Calculated properties

With MACE-MPA-0 (machine-learned potential), we obtain for KAlRu2O6 (Imm2) (-1% biaxial strain in the (001) plane) a volume of 11 Å³ per atom.
Calculations on chalcopyrite magnesium silicon nitride (I-42d) (-1% uniaxial strain along [001]) with revPBE yield a computed smallest direct gap of 3.727 eV. Experimentally, MgSiN2 (Pna21) has a smallest direct gap of 6.35 eV (film, optical transmittance).
Calculations on ZrIrSi2 (Pmn2_1) with revPBE yield a density of states within about 0.2 eV of the Fermi level of 0.418 states/eV per atom.
With GW (G₀W₀@PBEsol), we obtain for Cu2InGaO4 (P2/m) a computed band gap of 1.7 eV.